First-principles data

At the PET-OMAD-S (machine-learned potential) level, monoclinic Li₄Ba₃SrP₄ (C2/m) shows a transverse speed of sound in a polycrystal of 2.808 km/s and an elastic Debye temperature of 320.0 K.
At the r2SCAN meta-GGA level, monoclinic barium molybdate (P2₁/m) shows a transverse speed of sound in a polycrystal of 1.754 km/s and an elastic Debye temperature of 226.9 K. In experiments on BaMoO4 (I41/a), the Debye temperature is 295 K (calorimetric, relaxation calorimetry at very low temperatures).
At the PET-MAD-S 1.6 (machine-learned potential) level, orthorhombic Ca₂Ru₄Ge₂AsP (Amm2) shows a transverse speed of sound in a polycrystal of 2.897 km/s and an elastic Debye temperature of 368.8 K.
According to PET-OMat-S (machine-learned potential), Hf2Ti4CN3 (C2) has a transverse speed of sound in a polycrystal of 3.818 km/s and an elastic Debye temperature of 541.4 K.
According to PET-OMat-S (machine-learned potential), tetragonal Hf₅ScRu₄Ga₂ (I4/mmm) has a transverse speed of sound in a polycrystal of 2.369 km/s and an elastic Debye temperature of 303.7 K.
At the DFT (PBEsol) level, tetragonal InGa₂P₂As (I4̄m2) shows a transverse speed of sound in a polycrystal of 2.947 km/s and an elastic Debye temperature of 344.8 K.
According to DFT (PBEsol), triclinic Na₂AgTlBr₂Cl₄ (P1) has a transverse speed of sound in a polycrystal of 1.319 km/s and an elastic Debye temperature of 149.5 K.
At the DFT (PBEsol) level, monoclinic CaBi₂SO₃ (Cm) shows a transverse speed of sound in a polycrystal of 1.605 km/s and an elastic Debye temperature of 194.0 K.
At the DFT (PBEsol) level, orthorhombic Sc₄As₃Te (Cmmm) shows a transverse speed of sound in a polycrystal of 3.242 km/s and an elastic Debye temperature of 388.5 K.
At the PET-OMat-S (machine-learned potential) level, monoclinic Mg₂Cd₂Zn₂Te₅Se (Pm) shows a transverse speed of sound in a polycrystal of 1.760 km/s and an elastic Debye temperature of 184.7 K.
According to DFT (PBEsol), SnZn3Se2STe (Cm) has a transverse speed of sound in a polycrystal of 1.808 km/s and an elastic Debye temperature of 207.6 K.
At the Stillinger-Weber (force field) level, triclinic Hg₂Zn₃CdSe₆ (P1) shows a transverse speed of sound in a polycrystal of 1.970 km/s and an elastic Debye temperature of 223.7 K.
At the EAM (force field) level, Pd5PtCu2 (I4/mmm) shows a transverse speed of sound in a polycrystal of 2.053 km/s and an elastic Debye temperature of 285.0 K.
According to Stillinger-Weber (force field), monoclinic Zn₄Se₂STe (Cm) has a transverse speed of sound in a polycrystal of 2.587 km/s and an elastic Debye temperature of 300.4 K.
According to DFT (PBEsol), CaIn2PbI5Br (P1) has a transverse speed of sound in a polycrystal of 0.938 km/s and an elastic Debye temperature of 91.23 K.
At the DFT (PBEsol) level, monoclinic MgCdV₂O₇ (C2) shows a transverse speed of sound in a polycrystal of 2.688 km/s and an elastic Debye temperature of 383.0 K.
At the r2SCAN meta-GGA level, orthorhombic ScCoC₂ (Amm2) shows a transverse speed of sound in a polycrystal of 4.525 km/s and an elastic Debye temperature of 685.1 K.
According to HISS, SnSi3GeO9 (C2) has a transverse speed of sound in a polycrystal of 3.970 km/s and an elastic Debye temperature of 581.1 K.
According to DFT (PBEsol), monoclinic Cd₃Zn₂SeSTe₃ (Cm) has a transverse speed of sound in a polycrystal of 1.780 km/s and an elastic Debye temperature of 195.5 K.
At the r2SCAN meta-GGA level, Ta4As5P3 (P1) shows a transverse speed of sound in a polycrystal of 3.414 km/s and an elastic Debye temperature of 434.8 K.
According to rVV10, tetragonal BaMnSi (P4/nmm) has a transverse speed of sound in a polycrystal of 1.823 km/s and an elastic Debye temperature of 200.9 K.
According to r2SCAN meta-GGA, monoclinic SnPtO₄ (P2/m) has a transverse speed of sound in a polycrystal of 3.184 km/s and an elastic Debye temperature of 468.9 K.
According to HSE06 hybrid DFT, monoclinic RbSiH₂ (C2) has a transverse speed of sound in a polycrystal of 1.339 km/s and an elastic Debye temperature of 153.5 K.
At the PET-OMat-S (machine-learned potential) level, tetragonal HfZr₃V₄Ge₄ (I4mm) shows a transverse speed of sound in a polycrystal of 2.420 km/s and an elastic Debye temperature of 315.9 K.